Simulation summary

compound, space group, case, method, remark, result, experiment
calcium hafnate, R-3, -, optB86b-vdW, -, computed smallest direct gap 5.146 eV, -
YGaSe3, R3m, -, HSE06+D3(BJ), -, computed smallest direct gap 1.139 eV; hole mass (harmonic mean over directions) 0.514 m_e, -
beta-Sn3N4, P63/m, -, PBEsol+D3, doubtful: the gap is so narrow that the bands may be crossed or inverted, computed smallest direct gap 0.094 eV, "Sn3N4 (Fd-3m): band gap 1.6 eV (powder, soft X-ray absorption and emission spectroscopy)"
Ba2InO3F, P4/nmm, -, DFT (PBEsol), -, computed smallest direct gap 2.925 eV, -
RbNa2P, Pmmn, fixed CsNa2P cell, DFT (r2SCAN), -, computed smallest direct gap 0.478 eV, -
Na2LaBiS4, P2/m, -, PBEsol+D3(BJ), -, computed smallest direct gap 2.150 eV, -
K2CdSnS4, I-42m, -, DSH, -, computed smallest direct gap 4.062 eV, -
YZnAsS, R-3m, -, HSE06+D3(BJ), -, computed smallest direct gap 1.070 eV; hole mass (harmonic mean over directions) 0.386 m_e; shear modulus (Hill average) 32.28 GPa; Young's modulus (Hill average) 85.02 GPa; elastic constant C11 120.4 GPa; elastic constant C12 63.52 GPa, -
GaAl3N3P, Cm, -, hybrid DFT (HSE06), -, computed smallest direct gap 0.684 eV; shear modulus (Hill average) 85.67 GPa; Young's modulus (Hill average) 216.8 GPa; Poisson's ratio (Hill average) 0.266; Vickers hardness (empirical estimate) 12.94 GPa; longitudinal speed of sound in a polycrystal 8.607 km/s, -
CaIn2SnO6, R3, -0.75% equibiaxial strain in (10-10), MS-PBEl, -, computed smallest direct gap 2.255 eV, -
barium sulfide, R3m, -, AM05, -, computed smallest direct gap 2.483 eV, "BaS (NaCl structure, Fm-3m): smallest direct gap 3.94 eV (2 K, at X)"
Zn3AsBr3, Pm, -, hybrid DFT (HSE06), -, computed smallest direct gap 2.143 eV, -
Ba4H4At3I, I4mm, -, hybrid DFT (HSE06), -, computed smallest direct gap 3.586 eV, -
Na2YBiTe4, P2/m, -, evGW0@PBEsol, -, computed smallest direct gap 2.234 eV, -
Al4N3P, I-42m, fixed Ga4N3P cell, DFT (r2SCAN), -, computed smallest direct gap 1.729 eV, -
Ag2TeI4, I4/m, -, AM05, -, computed smallest direct gap 1.534 eV, -
Ga4Al3P3Sb4, R3m, +6.75% [0001]/[1-100] shear strain, HISS, -, computed smallest direct gap 0.468 eV; energy relative to the unstrained cell 14.63 meV/atom; shear stress 2.835 GPa, -
TaPO5, P4/nmm, -, hybrid DFT (HSE06), -, computed smallest direct gap 5.954 eV, -
ceria (CeO2), Fm-3m, +3% shear strain between [001] and [110], hybrid DFT (HSE06), -, computed smallest direct gap 3.649 eV, "unstrained CeO2 (cubic fluorite, Fm-3m): smallest direct gap 3.27 eV (powder, UV-vis absorption)"
In3Al2P3As2, Imm2, -, DFT (r2SCAN), -, computed smallest direct gap 1.484 eV, -
ordered K0.5Na0.5TlI2, P2/m, -3% uniaxial deformation along [100], LAK, -, computed smallest direct gap 3.347 eV, -
Ag2YBiTe4, P2/m, -, hybrid DFT (HSE06), -, computed smallest direct gap 1.050 eV, -
InScO3, R3c, -, SOGGA, -, computed smallest direct gap 2.821 eV, -
rock-salt gallium nitride, -, -, DD-r2SCANH, -, computed smallest direct gap 4.381 eV, "GaN (P63mc): band gap 3.3 eV (0 K, direct)"